DFT results

According to r2SCAN+rVV10, PtTe4 (platinum telluride) (C2/m, No. 12) has an E_form of -0.16 eV per atom.
According to r2SCAN meta-GGA, a (01-12) slab of AlVO3 (aluminum vanadium oxide) (R-3, No. 148) has an E_surf of 1.50 J m⁻².
At the r2SCAN meta-GGA level, a (3 3 1) slab of Ti4Os2O (titanium osmium oxide) (Fd-3m, No. 227) shows an E_surf of 2.43 J m⁻².
At the r2SCAN meta-GGA level, La2SiO4Te (Pbcm, No. 57) shows a ρ of 6.12 g/cm³, an energy above the convex hull of competing phases of -30 meV per atom and a crystal binding energy relative to isolated atoms of 6.51 eV per atom.
According to r2SCAN+rVV10, a ZnInAsSe3(0 1 1) slab (Pmn21, No. 31) (remark: may be polar) has an E_surf of 0.33 J m⁻².
According to r2SCAN meta-GGA, a neutral vacancy on the Ni sublattice in Hf3TaNi4InSn3 (P-4m2, No. 115) has a vacancy-induced Δμ_tot of 0.00 μB.
At the r2SCAN+rVV10 level, CsTaW8Se6S12 (P63/mmc, No. 194) shows an E_form of -0.89 eV per atom.
At the r2SCAN meta-GGA level, La3Si2O (C2/c, No. 15) shows a net spin moment of 0.00 μB per atom.
At the r2SCAN meta-GGA level, the (120) surface of Cu2SeS (Pna21) shows a work function φ of 5.89 eV.
At the HSE06 hybrid DFT level, BaCu2O4 (barium copper oxide) (P4/mnc, No. 128) shows a theoretical bandgap energy of 2.85 eV.
According to r2SCAN meta-GGA, NaHf5Ti2Si7Te7 (C2/c, No. 15) has a ρ of 6.49 g/cm³, an energy above the convex hull of competing phases of 44 meV per atom, a crystal binding energy relative to isolated atoms of 4.90 eV per atom and a DOS(EF) of 0.28 per eV per atom.
According to r2SCAN meta-GGA, alpha-ZnMoO4 has an average volume per atom of 14.4 A^3/atom. Measurements on it find a volume of 14.27 Å³/atom (diffraction).
At the r2SCAN+rVV10 level, GaAlSeS2 (P3c1, No. 158) shows an E_form of -0.97 eV per atom.
At the r2SCAN meta-GGA level, CuTiRuO6 (copper titanium ruthenium oxide) (Pc, No. 7) shows a shear modulus G of 90 GPa and a Young's modulus of 233 GPa.
At the r2SCAN meta-GGA level, Mg9In14GeS32 (R3m, No. 160) shows an E_form of -1.03 eV per atom.
At the HSE06 hybrid DFT level, Cu2CdSiS4 (Pnma, No. 62) shows a theoretical direct band gap of 2.17 eV. When Cu2CdSiS4 (orthorhombic, Pmn21) is measured, the band gap is 2.45 eV.
According to DFT (PBEsol), TiW2Al (Fm-3m) has an average volume per atom of 15.2 A^3/atom.
At the HSE06 hybrid DFT level, Zn8P2SeS3Br2 (P1) shows an E_form of -0.75 eV per atom.
At the r2SCAN meta-GGA level, LiCo3B2 (lithium cobalt boride) (P6/mmm, No. 191) shows a ρ of 5.69 g/cm³, an energy above the convex hull of competing phases of 111 meV per atom, a crystal binding energy relative to isolated atoms of 4.77 eV per atom and a DOS(EF) of 0.25 per eV per atom.
According to RPBE, a Co3SbTe3Se2(1 0 0) slab (P21, No. 4) (slab: large) has an adsorption energy of COOH calculated with the RPBE functional of -0.11 eV, an adsorption energy of HCOO calculated with the RPBE functional of -0.25 eV and a DFT-RPBE adsorption energy of COOH relative to that of HCOO of 0.14 eV.
According to r2SCAN meta-GGA, TaNi6Te2 (tantalum nickel telluride) (I4mm, No. 107) has a net spin moment of 0.00 μB per atom.
According to HSE06 hybrid DFT, SrCuZnGaSe2S2 (P31, No. 144) has a theoretical bandgap energy of 2.48 eV.
At the r2SCAN meta-GGA level, the (211) surface of VS2 (I-4m2) shows an E_surf of 0.33 J m⁻².
At the r2SCAN meta-GGA level, CaScHf3N5 (calcium scandium hafnium nitride) (R3m, No. 160) shows a net spin moment of 0.00 μB per atom.